PBEsol gives monoclinic Au4 Cr1 (C2/m) (+3% biaxial strain in the (001) plane) a lattice parameter a of 9.337 Å, a b lattice parameter of 4.097 Å, a unit-cell edge length c of 6.445 Å, a volumetric mass density of 16.56 g cm⁻³, an average distance from each atom to its closest neighbor of 2.802 Å and a shortest center-to-vertex distance in the Cr coordination polyhedron of 2.798 Å.

HSE06 gives Li2SnO3 (Cmmm) (-1.2% uniaxial strain along [100]) a lattice parameter a of 4.097 Å, a b lattice parameter of 9.565 Å, a unit-cell edge length c of 3.138 Å, a volumetric mass density of 4.876 g cm⁻³, an average distance from each atom to its closest neighbor of 1.974 Å and a shortest center-to-vertex distance in the O coordination polyhedron of 1.937 Å. In the lab, unstrained Li2SnO3 (β, C2/c) shows a density of 4.98 g/cm³ (single crystal, X-ray density, X-ray diffraction).

HSE06+D3 predicts that BI3 (P63/m) (at 6 GPa) has a lattice parameter a of 6.429 Å, a unit-cell edge length c of 6.375 Å, a volumetric mass density of 5.698 g cm⁻³, an average distance from each atom to its closest neighbor of 2.086 Å, a shortest center-to-vertex distance in the B coordination polyhedron of 2.086 Å and a longest B bond length in the first coordination shell of 2.086 Å. As measured, BI3 (P63/m) at ambient pressure has a density of 3.96 g/cm³ (298 K). As measured, BI3 (hexagonal, P63/m) at ambient pressure has a = 7, c = 7.46 Å (powder, Debye-Scherrer X-ray diffraction).

r²SCAN+D3(BJ) predicts that trigonal Se1 Te5 Zr3 (P3m1) (-0.8% biaxial strain in the (0001) plane) has a lattice parameter a of 3.918 Å, a unit-cell edge length c of 20.04 Å, a volumetric mass density of 6.175 g cm⁻³, an average distance from each atom to its closest neighbor of 2.848 Å, a shortest center-to-vertex distance in the Zr coordination polyhedron of 2.691 Å and a longest Zr bond length in the first coordination shell of 2.914 Å.

PBEsol gives tetragonal Ge1 Li2 Pb1 S4 (I4̄2m) a lattice parameter a of 6.498 Å, a unit-cell edge length c of 7.677 Å, a volumetric mass density of 4.323 g cm⁻³ and an average distance from each atom to its closest neighbor of 2.378 Å. In experiments on Ge1 Li2 Pb1 S4 (I-42m), a = 6.522, c = 7.76 Å and the density is 4.244 g/cm³ (tetragonal, 173 K, calculated from X-ray cell).

r2SCAN predicts that cubic Mg1 Pd1 Sc1 Sn1 (F4̄3m) has a lattice parameter a of 6.763 Å, a volumetric mass density of 6.320 g cm⁻³ and an average distance from each atom to its closest neighbor of 2.929 Å.

r2SCAN gives Y2Sb (P4/nmm) a lattice parameter a of 4.482 Å, a unit-cell edge length c of 8.451 Å, a volumetric mass density of 5.859 g cm⁻³ and an average distance from each atom to its closest neighbor of 3.136 Å.

r2SCAN gives cubic Al1 Ni1 P1 (F4̄3m) a lattice parameter a of 5.431 Å, a volumetric mass density of 4.838 g cm⁻³ and an average distance from each atom to its closest neighbor of 2.352 Å.

r2SCAN predicts that tetragonal Co1 Zr2 (I4/mcm) has a lattice parameter a of 6.295 Å, a unit-cell edge length c of 5.569 Å, a volumetric mass density of 7.266 g cm⁻³, an average distance from each atom to its closest neighbor of 2.707 Å and a mean interatomic distance between cobalt and its 10 nearest neighbouring atoms of 2.723 Å. When it is measured, a = 6.367, c = 5.513 Å (CuAl2 type).

r2SCAN gives orthorhombic Mg3 Zn2 (Immm) a lattice parameter a of 4.456 Å, a b lattice parameter of 5.445 Å, a unit-cell edge length c of 7.864 Å, a volumetric mass density of 3.545 g cm⁻³, an average distance from each atom to its closest neighbor of 2.653 Å and a mean interatomic distance between zinc and its 10 nearest neighbouring atoms of 2.834 Å.

r2SCAN gives LaAgPt2Zn2 (Cccm) a lattice parameter a of 5.563 Å, a b lattice parameter of 9.751 Å, a unit-cell edge length c of 8.172 Å, a volumetric mass density of 11.50 g cm⁻³, an average distance from each atom to its closest neighbor of 2.700 Å and a mean interatomic distance between silver and its 8 nearest neighbouring atoms of 2.703 Å.

r2SCAN predicts that orthorhombic Ca1 Cl3 In1 (Cmcm) has a lattice parameter a of 4.062 Å, a b lattice parameter of 13.55 Å, a unit-cell edge length c of 10.38 Å, a volumetric mass density of 3.037 g cm⁻³, an average distance from each atom to its closest neighbor of 2.803 Å and a mean interatomic distance between chlorine and its 2 nearest neighbouring atoms of 2.739 Å.

r2SCAN predicts that orthorhombic Nb2 Sb1 Ti1 (Ama2) has a lattice parameter a of 5.259 Å, a b lattice parameter of 7.411 Å, a unit-cell edge length c of 7.445 Å, a volumetric mass density of 8.136 g cm⁻³ and an average distance from each atom to its closest neighbor of 2.695 Å.

PBEsol gives calcite-type GaBO3 (R-3c) (+0.8% uniaxial strain along [0001]) a lattice parameter a of 4.583 Å, a unit-cell edge length c of 14.29 Å, a volumetric mass density of 4.928 g cm⁻³, an average distance from each atom to its closest neighbor of 1.506 Å, a shortest center-to-vertex distance in the O coordination polyhedron of 1.382 Å and a longest O bond length in the first coordination shell of 1.382 Å. As measured, unstrained GaBO3 (R-3c) has a = 4.566, c = 14.176 Å (100 K, diffraction).

PBEsol gives RhTeS2 (C2/m) a lattice parameter a of 6.135 Å, a b lattice parameter of 3.536 Å, a unit-cell edge length c of 7.858 Å, a volumetric mass density of 5.929 g cm⁻³, an average distance from each atom to its closest neighbor of 2.423 Å and a mean interatomic distance between rhodium and its 6 nearest neighbouring atoms of 2.350 Å.

r2SCAN gives rhombohedral Bi1 Li2 O6 Ta1 (R3) a lattice parameter a of 5.212 Å, a unit-cell edge length c of 14.01 Å, a volumetric mass density of 7.555 g cm⁻³, an average distance from each atom to its closest neighbor of 1.971 Å, a shortest center-to-vertex distance in the Ta coordination polyhedron of 1.941 Å and a longest Ta bond length in the first coordination shell of 2.035 Å.

r2SCAN predicts that tetragonal Cu1 O1 Se1 Y1 (P4/nmm) (at 7.5 GPa) has a lattice parameter a of 3.806 Å, a unit-cell edge length c of 8.411 Å, a volumetric mass density of 6.745 g cm⁻³, an average distance from each atom to its closest neighbor of 2.332 Å, a shortest center-to-vertex distance in the O coordination polyhedron of 2.208 Å and a longest O bond length in the first coordination shell of 2.208 Å. Experimentally, Cu1 O1 Se1 Y1 (tetragonal layered LaCuOS-type, P4/nmm) at ambient pressure has a = 3.879, c = 8.731 Å (powder XRD).

r2SCAN gives rhombohedral Al1 B1 N2 (R3m) (+1.5% uniaxial strain along [0001]) a lattice parameter a of 2.842 Å, a unit-cell edge length c of 28.32 Å, a volumetric mass density of 3.311 g cm⁻³, an average distance from each atom to its closest neighbor of 1.663 Å, a shortest center-to-vertex distance in the Al coordination polyhedron of 1.804 Å and a longest Al bond length in the first coordination shell of 1.900 Å.

r2SCAN predicts that rhombohedral Pd3 Si2 (R3̄m) (+2.4% biaxial strain in the (0001) plane) has a lattice parameter a of 2.958 Å, a unit-cell edge length c of 29.14 Å, a volumetric mass density of 8.471 g cm⁻³, an average distance from each atom to its closest neighbor of 2.466 Å, a shortest center-to-vertex distance in the Pd coordination polyhedron of 2.436 Å and a longest Pd bond length in the first coordination shell of 2.958 Å.

r2SCAN predicts that triclinic Al1 Cd1 In1 Se3 Te1 (P1) (+1.2% uniaxial strain along [100]) has a lattice parameter a of 5.957 Å, a b lattice parameter of 5.941 Å, a unit-cell edge length c of 7.087 Å, a volumetric mass density of 4.997 g cm⁻³, an average distance from each atom to its closest neighbor of 2.508 Å and a shortest center-to-vertex distance in the Al coordination polyhedron of 2.406 Å.

r2SCAN predicts that orthorhombic Mo3 Nb2 Ti1 (Cmm2) (+3.6% biaxial strain in the (100) plane) has a lattice parameter a of 3.107 Å, a b lattice parameter of 4.704 Å, a unit-cell edge length c of 14.16 Å, a volumetric mass density of 8.370 g cm⁻³, an average distance from each atom to its closest neighbor of 2.745 Å and a shortest center-to-vertex distance in the Mo coordination polyhedron of 2.701 Å.

r2SCAN gives TaNb2Mo3 (P2/m) a lattice parameter a of 2.817 Å, a b lattice parameter of 4.483 Å, a unit-cell edge length c of 7.915 Å, a volumetric mass density of 10.88 g cm⁻³, an average distance from each atom to its closest neighbor of 2.758 Å and a mean interatomic distance between molybdenum and its 8 nearest neighbouring atoms of 2.787 Å.

PBEsol gives monoclinic Ir1 S2 Te1 (C2/m) a lattice parameter a of 6.189 Å, a b lattice parameter of 3.572 Å, a unit-cell edge length c of 7.883 Å, a volumetric mass density of 7.577 g cm⁻³, an average distance from each atom to its closest neighbor of 2.434 Å and a mean interatomic distance between iridium and its 6 nearest neighbouring atoms of 2.356 Å.

r2SCAN predicts that trigonal Mg1 Se3 Te1 Zn3 (P3m1) has a lattice parameter a of 4.134 Å, a unit-cell edge length c of 13.56 Å, a volumetric mass density of 4.840 g cm⁻³ and an average distance from each atom to its closest neighbor of 2.497 Å.

r2SCAN gives trigonal O2 Sc2 Se1 (P3̄m1) (-2% uniaxial strain along [0001]) a lattice parameter a of 3.610 Å, a unit-cell edge length c of 6.334 Å, a volumetric mass density of 4.667 g cm⁻³, an average distance from each atom to its closest neighbor of 2.241 Å, a shortest center-to-vertex distance in the O coordination polyhedron of 2.102 Å and a longest O bond length in the first coordination shell of 2.142 Å.

HSE06 gives tetragonal O2 Te1 Y2 (I4/mmm) a lattice parameter a of 3.912 Å, a unit-cell edge length c of 12.44 Å, a volumetric mass density of 5.885 g cm⁻³, an average distance from each atom to its closest neighbor of 2.472 Å, a shortest center-to-vertex distance in the O coordination polyhedron of 2.231 Å and a longest O bond length in the first coordination shell of 2.231 Å.

r2SCAN predicts that monoclinic Ca2 Cu2 Ga1 (C2/m) has a lattice parameter a of 6.844 Å, a b lattice parameter of 8.961 Å, a unit-cell edge length c of 4.274 Å, a volumetric mass density of 4.488 g cm⁻³, an average distance from each atom to its closest neighbor of 2.736 Å and a mean interatomic distance between copper and its 10 nearest neighbouring atoms of 2.875 Å.

r2SCAN predicts that orthorhombic Ga1 In1 O8 W2 (Imm2) (at 3 GPa) has a lattice parameter a of 6.558 Å, a b lattice parameter of 6.563 Å, a unit-cell edge length c of 6.231 Å, a volumetric mass density of 8.424 g cm⁻³, an average distance from each atom to its closest neighbor of 1.954 Å and a shortest center-to-vertex distance in the O coordination polyhedron of 1.906 Å.

r2SCAN predicts that tetragonal Ga1 Mn1 V1 (I4mm) (+1.5% uniaxial strain along [001]) has a lattice parameter a of 2.954 Å, a unit-cell edge length c of 8.648 Å, a volumetric mass density of 7.730 g cm⁻³, an average distance from each atom to its closest neighbor of 2.457 Å, a shortest center-to-vertex distance in the Ga coordination polyhedron of 2.586 Å and a longest Ga bond length in the first coordination shell of 2.954 Å.

r2SCAN predicts that triclinic Ag2 As1 O6 V1 (P1̄) has a lattice parameter a of 6.377 Å, a b lattice parameter of 6.424 Å, a unit-cell edge length c of 7.099 Å, a volumetric mass density of 5.561 g cm⁻³ and an average distance from each atom to its closest neighbor of 1.783 Å.

r2SCAN predicts that Mg3SnSe4 (I-42m) has a lattice parameter a of 6.175 Å, a unit-cell edge length c of 12.15 Å, a volumetric mass density of 3.637 g cm⁻³ and an average distance from each atom to its closest neighbor of 2.621 Å.

r²SCAN+D3(BJ) predicts that triclinic Po1 S2 (P1̄) has a lattice parameter a of 3.908 Å, a b lattice parameter of 4.565 Å, a unit-cell edge length c of 5.024 Å, a volumetric mass density of 5.596 g cm⁻³, an average distance from each atom to its closest neighbor of 2.319 Å and an average S nearest-neighbor distance of 2.089 Å.